Simulation summary

crystal  symmetry  case  functional  remark  result  measured
gas-phase reaction Nb2F10 → 2 NbF5  -  -  optB88-vdW//PBE0-D3(BJ)  not checked against measurements  ΔHd at 298 K (dissociation) 76.8 kJ/mol  -
B1 MgO  -  H substituting for O, +1 charge state, excluding phonon scattering by free carriers  r2SCAN + T-matrix and Boltzmann transport  this method missed its lab check on dopants that give free carriers; the defect's scattering is probably a little low  critical defect density nc for a 10% loss of lattice thermal conductivity (LTC) at 300 K 1e+20 cm⁻³  -
4H-SiC  -  Mg-H pair (Mg_Si–H_i), 4H polytype, charge +1, spin 1, on the quasi-cubic site of Si, about Cs symmetry, nucleus: Si with 4 C at 1.85 to 1.90 Å, 3.74 Å from the atom with the most spin  HSE  -  ∫(ρ↑ − ρ↓) dV over the atom's Voronoi cell -0.002 electrons; atomic s spin population ρs (PAW sphere) -0.002 electrons; net p-electron spin within the atom's projector augmented-wave sphere -0.006 electrons; d contribution to the site's PAW-sphere spin magnetisation 0.006 electrons  -
gas-phase fragmentation of precursor ion Ir(SiH3)(CO)4⁺ to product ion Ir(SiH3)(CO)3⁺ and neutral CO  -  -  ωB97M-V//ωB97X-D3(BJ)  not checked against measurements; far from the other functionals  ΔE of dissociation at 0 K 1.55 eV  -
sinoite (Si2N2O)  -  C-vacancy pair (C_N–Vac_N), charge +3, spin 1/2, about C1 symmetry, nucleus: C with 3 Si at 1.75 to 1.85 Å, part of the defect and with the most spin  DD-PBE0 on HSE06 geometries  -  A_iso(¹³C) 77.4 MHz; ¹³C anisotropic hyperfine parameter b (A∥ = a + 2b) 69.2 MHz; ∫(ρ↑ − ρ↓) dV over the atom's Voronoi cell 0.816 electrons  -
amorphous Si3N4 surface with 4.3 NH2 nm⁻² and 4.3 NH nm⁻²  -  reaction [C11H19O2]* + MoCl5 → Cl* + [C11H19O2]MoCl4 at a full inhibitor layer of 2,2,6,6-tetramethyl-3,5-heptanedione (enol) (bound by Hthd + NH2* → C11H19O2* + NH3; 1.7 per nm²), A = 1.16 nm² per cell  r2SCAN+rVV10  not checked against measurements; a structure isn't fully relaxed; from a constrained structure, not a true saddle; its edge-sharing tetrahedra may be unusually reactive; one patch of a glass that a learned potential made; the slab has a lower form  ETS relative to the separated reactants 4.44 eV  -
monoclinic ZrO2  -  N-N pair (N_O–N_O), charge +3, at a 3-fold site of O, C1 symmetry, atom: the other of the defect's two N, with 1 N and 3 Zr as neighbours  r²SCAN  -  highest single-atom vibrational wavenumber with all other atoms frozen 1348 1/cm; ν̃_E (intermediate-stiffness axis, all other atoms fixed) 427 1/cm; Einstein-oscillator wavenumber ν̃_E for one atom vibrating along its axis of smallest force constant in an otherwise rigid lattice 306 1/cm  -
Li2PdAl  No. 216  -  RPBE  -  lattice parameter a 6.1697 Å  a = 6.033 Å (diffraction)
reaction Ru(EtCp)2* + H* → Ru(EtCp)* + EtCpH* on Ru(0001)  -  EtCpH: 1-ethylcyclopentadiene  optB88-vdW//rev-vdW-DF2  this method puts whole depositions too far uphill  ΔE_rxn (species adsorbed separately) -1.56 eV  -
quartz-type GeO2  -  O vacancy defect, lowest-energy configuration for each charge state  DD-r2SCAN  not checked against measurements  relaxation volume ΔV_rel of the 0 charge state -9.5 Å3; formation energy sensitivity to equibiaxial tensile strain in the (001) plane for the defect with charge 0, ∂E_form/∂ε 24 meV/%; minimum ∂E_form/∂ε over orientations, uniaxial tension along [100] with lateral relaxation, charge state 0 2 meV/%; rate of change of the formation energy with uniaxial-stress tensile strain along [100], q = 0, highest value over orientations 18 meV/%  -
transition state 3 of the Sc(OH)F(H2O)-OSc(OH)2(H2O) + HF2⁻ reaction in water (Sc–O scission pathway, cluster model of Sc2O3)  -  3 further explicit waters, etchant at 1 mol/L, a path on which the metal first binds the new group; at this point: Sc-O breaks  B3LYP-D4/C-PCM  -  Sc-O bond distance (bond to the leaving group) 3.080 Å; imaginary frequency magnitude 93 1/cm  -
amorphous 5:1:3 indium-gallium-zinc oxide  -  Zn atom (bonded to 4 O; to 5 O without the defect; 2.19 Å from the defect) at an O vacancy holding one H (charge +1; as H on metal; the missing O was bonded to 3 In and 1 Zn; nearest metals In at 2.0 Å, In at 2.2 Å, Zn at 2.2 Å, In at 2.7 Å and In at 3.5 Å)  r²SCAN  not checked against measurements; a learned potential made the glass; without the cell's charged background, about 0.2 eV higher per unit of positive charge; with the core hole its sign may differ  Zn 1s BE shift (initial state only) vs. mean Zn BE of the defect-free film 0.21 eV; initial-state contribution to the Zn 1s binding energy shift, referenced to the same atom with no defect present 0.32 eV  -
RhAl  No. 221  unsupported 3.01-nm-thick nanosheet with (111) faces, made, 35 atomic layers, Al-terminated on both sides, T = 300 K, transport along [1-21]  PBEsol + non-self-consistent spin-orbit coupling on rescaled r2SCAN geometries  not checked against measurements  ballistic electrical conductance per unit width with a rigid -0.2 eV shift of the Fermi level 15.2 G₀/nm; ballistic electrical conductance per unit width with a rigid -0.1 eV shift of the Fermi level 15.8 G₀/nm; ballistic electrical conductance per unit width with a rigid +0.1 eV shift of the Fermi level 15.2 G₀/nm; ballistic electrical conductance per unit width with a rigid +0.2 eV shift of the Fermi level 16.5 G₀/nm  -
freestanding (100)-oriented nonpolar Pbcn HfO2 thin film with a thickness of 6 cation layers  -  H2O adsorbed on both surfaces at 1 per 30 Å² each, indexed to lattice parameters 4.9, 5.7 and 5.2 Å  r2SCAN+rVV10  not checked against measurements  Δd_1,2/d_bulk (cation layers counted from the surface, average of both surfaces) 0.2 %; Δd_2,3/d_bulk (cation layers counted from the surface, average of both surfaces) -0.1 %; Δd_3,4/d_bulk (cation layers counted from the surface, average of both surfaces) -0.2 %  -
InGaZnO4  No. 10  H-O pair (H_i–O_i), Ga and Zn ordered in rows, charge +1, C1 symmetry, local vibrational mode: the 2nd highest of 4, a bend or wag of H across its bond to O  r²SCAN  -  change in harmonic wavenumber upon deuteration at the defect's H site -284.7 1/cm; H/D wavenumber ratio in the harmonic approximation on deuteration of the defect 1.370; harmonic wavenumber shift Δν for ¹⁸O-for-¹⁶O substitution at one oxygen atom 0.99 Å from the defect's hydrogen -1.6 1/cm  -
the gas-phase dissociation TeOF2 → TeF2 + O  -  -  ωB97M-V//ωB97X-D3(BJ)  not checked against measurements  D_0 4.21 eV  -
aqueous oxidation of the Si-Si bond of SiH(GeH3)(SiH3)-SiH3 (a cluster model of SiGe) by peracetic acid  -  single-step oxidation in 1 M etchant, 3 extra water molecules treated explicitly  ωB97M-V/C-PCM//B3LYP-D4  this method missed its lab check; the change with temperature is unreliable  base-10 logarithm of the per-bond Eyring rate in s⁻¹ at 80 °C and an etchant concentration of 1 mol L⁻¹ -7.7  -
the gas-phase dissociation GaMe(CF3)⁻ → Ga(CF3) + CH3⁻  -  -  ωB97M-V//ωB97X-D3(BJ)  not checked against measurements  ΔE of dissociation at 0 K 3.13 eV  -
α-cristobalite SiO2(101) with 4.9 Q³ silanols/nm²  -  surface O atom (bonded to H and Si, and to Al of the adsorbate; level with the adsorbate-free surface's top heavy atom) beside the adsorbed product of the step O-AlMe(OiPr)* + H → O-Al(OiPr)* + CH4 (earlier: AlMe2(OiPr) monomer binds at O-H and loses Me as CH4), θ = 0.61 nm⁻²  r2SCAN ΔSCF on r2SCAN+rVV10 geometries  its lab check passed, but had no case like this; the product may have lower forms  O 1s core ionization energy (relative to the vacuum level of the surface with no adsorbate, calibrated using one experimental peak) 539.86 eV; binding energy offset of the oxygen 1s photoemission peak from the substrate's own peak 1.88 eV; initial-state O 1s chemical shift referenced to the substrate signal 1.76 eV; screening component of the substrate-referenced oxygen 1s binding-energy shift 0.12 eV  -
regular Hf-O bond near the interface of monoclinic HfO2(001) on amorphous SiO2  -  0.3 Å into the monoclinic HfO2 from interface 1, total charge 0, reaction: Hf-O + H2 → Hf-H + H-O  r²SCAN  one path at one site in one model; not checked against measurements  energy barrier from the initial state to the transition state 1.68 eV; reverse barrier 0.54 eV; EFS − EIS 1.15 eV  -
gas-phase dissociative ionization e⁻ + SnCl4(NCMe) → SnCl3(NCMe)⁺ + Cl + 2 e⁻  -  NCMe: acetonitrile  B2GP-PLYP-D3(BJ)//ωB97X-D3(BJ)  not checked against measurements  thermodynamic threshold (T = 0 K) 10.10 eV  -
two-atom system of uncharged H and Pb in free space  -  lowest-energy state found, with respect to the isolated atoms  scalar-relativistic MP2  not checked against measurements; lacks spin-orbit coupling, which matters here  E_int at R = 0.45 Å 199.3 eV; E_int at R = 0.5 Å 146.8 eV; E_int at R = 0.6 Å 83.37 eV; E_int at R = 0.7 Å 49.66 eV; E_int at R = 0.8 Å 30.48 eV; E_int at R = 0.9 Å 18.75 eV  -
ordered Hf0.5Zr0.5O2  No. 2  Cr substituting for Hf, ordered structure, atoms exchanged with the bulk elements  r2SCAN with HSE06 band edges  not checked against measurements  formation energy with the Fermi level at midgap 5.39 eV; favoured charge state with the Fermi energy at the middle of the band gap -1 e  -
ligand redistribution CuCl(g) + Al(C2H5)3(g) → Cu(C2H5)(g) + Al(C2H5)2Cl(g)  -  -  ωB97X-D3(BJ)  -  d(Cu-Cl) for the reacting bond of reactant 1 2.08 Å; BO_Mayer(Cu–Cl) of the reacting bond in reactant 1 0.94; Hirshfeld charge of Cu in the first reactant 0.42 e; d(Al–C) of the reacting bond in the second reactant 1.96 Å; Mayer bond order in reactant 2 of the Al–C bond involved in the reaction 1.03; charge on the aluminum centre in the second reactant by Hirshfeld partitioning 0.57 e  -
an isolated pair of neutral V and Pb atoms  -  lowest electronic state found, spin-unrestricted  scalar-relativistic r2SCAN  -  number of unpaired electrons (nα − nβ) at r = 0.7 Å 1; number of unpaired electrons (nα − nβ) at r = 0.8 Å 1; number of unpaired electrons (nα − nβ) at r = 0.9 Å 1; number of unpaired electrons (nα − nβ) at r = 1 Å 1; number of unpaired electrons (nα − nβ) at r = 1.1 Å 1; number of unpaired electrons (nα − nβ) at r = 2.4 Å 5  -
HfCl4 on the fully Ge–H terminated Ge(110) surface  -  undissociated, 0.74 molecules/nm²  HSE06-D3//r2SCAN+rVV10  not checked against measurements  binding energy to the surface (negative if bound) -0.56 eV  -
reaction BH3* + F* → BH2* + HF* on the W(110) surface  -  -  harmonic transition-state theory on r2SCAN+rVV10//rev-vdW-DF2  the same calculation in rev-vdW-DF2 missed its lab check on barriers  log10 of the forward rate coefficient in s⁻¹ per surface site at 200 °C, for unit coverages of the reactants -5.6; log10 of the forward rate coefficient in s⁻¹ per surface site at 300 °C, for unit coverages of the reactants -2.3; log10 of the forward rate coefficient in s⁻¹ per surface site at 400 °C, for unit coverages of the reactants -0.1; log10(k_rev/s⁻¹) at 300 °C, per site at unit coverages 8.1  -
the aqueous half-reaction [MoOF3(OH)(H2O)]⁻ + e⁻ ⇌ [MoF3(OH)3]²⁻  -  -  LC-ωPBE-D3(BJ)/SMD//B3LYP-D4 with no outer waters and a literature proton hydration energy  the same calculation in ωB97M-V/SMD missed its lab check; the method's mean absolute error on like measurements is 0.44 V; a species may have a lower form  standard potential E° vs. SHE -0.99 V  -
HfO2 in the tetragonal P42/nmc phase with 6.25% titanium substitution on the cation sublattice  -  in-plane cell vectors of the polar phase's (111) plane scaled by +1% biaxial strain, own orientation of lowest energy, one special quasi-random Hf30Ti2O64 cell  HSE06 on r2SCAN+rVV10 geometries  not checked against measurements; the tetragonal cell is distorted, and is tetragonal only on average  top of the occupied states relative to that of the polar orthorhombic Pca2_1 film, anion-aligned -0.14 eV; ΔEC relative to the polar Pca21 film (aligned at the anions) 0.30 eV  -
Al-doped polar orthorhombic HfO2 (Pca2₁) with Al on 6.25% of cation sites and charge-compensating vacancies on 1.56% of O sites  -  (001) layer biaxially strained by -1%, one Hf30Al2O63 quasirandom cell, no configurational averaging  r²SCAN  not checked against measurements  lattice parameter a 5.191 Å; lattice constant b 4.960 Å; c 5.076 Å  -
zinc-blende InAs  F-43m  interstitial F  HSE  -  d_min(F–As), q = +1 1.89 Å; d_min(F–In), q = -1 2.43 Å  -
two-atom system of uncharged B and Kr in free space  -  most stable electronic state found  scalar-relativistic r2SCAN  -  energy of the next electron configuration found above the lowest at 1 Å separation 0.80 eV; energy of the next electron configuration found above the lowest at 1.1 Å separation 0.67 eV; energy of the next electron configuration found above the lowest at 1.2 Å separation 0.49 eV; energy of the next electron configuration found above the lowest at 1.3 Å separation 0.35 eV; energy of the next electron configuration found above the lowest at 1.4 Å separation 0.30 eV; energy of the next electron configuration found above the lowest at 1.5 Å separation 0.33 eV  -